Simulation summary

MACE-MPA-0+D3(BJ) (machine-learned potential) gives Ba2BiNbO6 (I4/m, no. 87) a volume of 16.1 Å3/atom.
LDA gives ZrCo5 (F-43m) (-3.6% uniaxial strain along [111]) a strain energy of 12.87 meV/atom and an applied uniaxial stress (σ > 0 for tension) of -10.15 GPa.
r2SCAN predicts that Pd3S (Cmcm) (-2% biaxial strain in the (010) plane) has a longest Pd–neighbour distance in the first coordination sphere of 2.363 Å and an ε_zz (z normal to the (010) plane) of 1.971 %.
MACE-MPA-0 (machine-learned potential) gives Mo2RuCo (P4/mmm) an elastic stiffness constant C44 of 120.3 GPa, a Voigt-Reuss-Hill Poisson ratio ν_VRH of 0.330, a polycrystalline P-wave velocity of 6.205 km s⁻¹, an aggregate shear-wave velocity V_S of 3.124 km s⁻¹ and a Debye characteristic temperature from elastic data of 433.0 K.
HSE06 predicts that Cs2AgCuTe2 (P-6m2) has a calculated minimum direct band gap of 1.314 eV and a m_h* (harmonic average over directions) of 0.238 m₀.
PBEsol gives ScTi2Cr3 (P4/mmm, no. 123) (+1.2% (001) biaxial strain) (remark: doubtful) a net magnetic moment μ of 0.00 μB/atom.
r2SCAN+D3(BJ)-ATM predicts that Zr5Al4 (P63/mcm, no. 193) has a volume of 19.6 Å3/atom.
HSE06 predicts that La2NiCu (P4/mmm, no. 123) has a density of states within about 0.2 eV of the Fermi energy of 0.600 states/eV per atom and a ⟨v_F⟩ of 6.513 10⁵ m/s.
PBEsol gives CsKSnF6 (P312, no. 149) a volume of 22.5 Å3/atom.
MACE-MPA-0 (machine-learned potential) predicts that InGa4P5 (Cm, no. 8) has a Debye characteristic temperature from elastic data of 366.5 K.
PBEsol gives NbMnCoPt (Pmmm, no. 47) a volumetric mass density of 12.65 g/cm^3, a mean nearest-neighbour (NN) spacing of 2.631 Å, a lattice parameter a of 3.625 Å, a unit-cell parameter b of 3.813 Å, a lattice constant c of 3.817 Å and an average of the 12 shortest interatomic distances from the Nb site of 2.653 Å.
vdW-DF-cx gives ZrTi2WC4 (C2/m, no. 12) a density of states within about 0.2 eV of the Fermi energy of 0.317 states/eV per atom.
PBEsol gives UFeAs2 (P4/nmm, no. 129) a lattice parameter a of 3.929 Å, a lattice constant c of 8.596 Å, a volumetric mass density of 11.10 g/cm^3, a mean nearest-neighbour (NN) spacing of 2.605 Å, a distance from arsenic to the closest atom in its first coordination shell of 2.387 Å and a longest As–neighbour distance in the first coordination sphere of 2.958 Å.
AM05+SOC gives AgNiO2 (C2/c) a net magnetic moment μ of 0.20 μB/atom.
PET-OMAD-S (machine-learned potential) gives Ba2SrWO6 (C2/m, no. 12) (biaxially strained by +2.25% in the (010) plane, cell otherwise fixed) a strain energy of 11.66 meV/atom and an average in-plane stress (tensile positive) of 4.966 GPa.
r2SCAN gives WRuCu (I4mm, no. 107) (biaxially strained by +2% in the (110) plane, cell otherwise fixed) a calculated band-gap energy of 0.00 eV.
LDA gives Ca2TeF2 (P-3m1, no. 164) (-1.5% (11-20) biaxial strain) a strain energy of 3.472 meV/atom and an average in-plane stress (tensile positive) of -1.891 GPa.
MACE-MPA-0 (machine-learned potential) gives Ba4RuAu (C2/m, no. 12) a volume of 45.9 Å3/atom.
PBEsol predicts that CaLaPt2Si4 (Amm2, no. 38) (same cell size and shape as CaLaNi2Si4) has a density of states within about 0.2 eV of the Fermi energy of 0.343 states/eV per atom, a Voigt–Reuss–Hill shear modulus of 65.42 GPa, a Young's modulus E in the Hill approximation of 175.2 GPa, a Voigt-Reuss-Hill Poisson ratio ν_VRH of 0.339, a polycrystalline P-wave velocity of 5.681 km s⁻¹ and an aggregate shear-wave velocity V_S of 2.803 km s⁻¹.
MACE-MPA-0 (machine-learned potential) gives Cs2TaCl6 (P-3m1) a volume of 33.1 Å3/atom. In experiments on Cs2TaCl6 (Fm-3m), the volume is 30.10 Å³/atom (200 K, diffraction).
PET-OMat-S (machine-learned potential) predicts that RuCo4 (I4/m, no. 87) has an E_form of 0.13 eV per atom.
PBEsol+SOC gives Mn2SSe (I41/amd, no. 141) (remark: not the ground state) a density of states within about 0.2 eV of the Fermi energy of 0.462 states/eV per atom, a largest local magnetic moment (spin contribution) of 4.247 μ_B and a maximum magnitude of the site-projected orbital moment of 0.012 μ_B.
r2SCAN predicts that KH3Cu2S2O10 (C2/m) (remark: doubtful) has a m_h* (harmonic average over directions) of 3.144 m₀.
PBEsol gives TaCo2Al (Fm-3m, no. 225) a net magnetic moment μ of 0.49 μB/atom. Measurements on TaCo2Al (Fm-3m) find a saturation moment per atom of 0.375 μB.
HSE06 predicts that Hf2TiVO8 (Pmm2) (at 3 GPa) has a net magnetic moment μ of 0.08 μB/atom.
HISS predicts that Nb2Ti3V4 (P-3m1, no. 164) (-1% (0001) biaxial strain) has a density of states within about 0.2 eV of the Fermi energy of 0.551 states/eV per atom, a strain energy of 3.372 meV/atom and an average in-plane stress (tensile positive) of -3.547 GPa.
PBEsol predicts that MnAu5Sb (P4/mmm) has an elastic stiffness constant C44 of 32.42 GPa, a Voigt-Reuss-Hill Poisson ratio ν_VRH of 0.400, a polycrystalline P-wave velocity of 3.283 km s⁻¹, an aggregate shear-wave velocity V_S of 1.342 km s⁻¹ and a Debye characteristic temperature from elastic data of 169.8 K.
vdW-DF3-opt2 predicts that RuCoIr6 (P4/mmm, no. 123) (pressurized to 2.5 GPa) has a density of states within about 0.2 eV of the Fermi energy of 1.124 states/eV per atom.
PET-OMAD-S+D3(BJ) (machine-learned potential) predicts that In5Ga3Te8 (P3m1) has a volume of 30.9 Å3/atom.
MACE-MPA-0 (machine-learned potential) predicts that WMo2O8 (C2/m) has a bulk modulus K of 31 GPa.
r2SCAN predicts that Sr3Al3Si2SbO14 (P321, no. 150) (+1.5% (0001) biaxial strain) has a strain energy of 2.915 meV/atom and an average in-plane stress (tensile positive) of 2.652 GPa.
r2SCAN+D3(BJ)-ATM predicts that TiIr2 (Fd-3m) has an E_form of -0.41 eV per atom.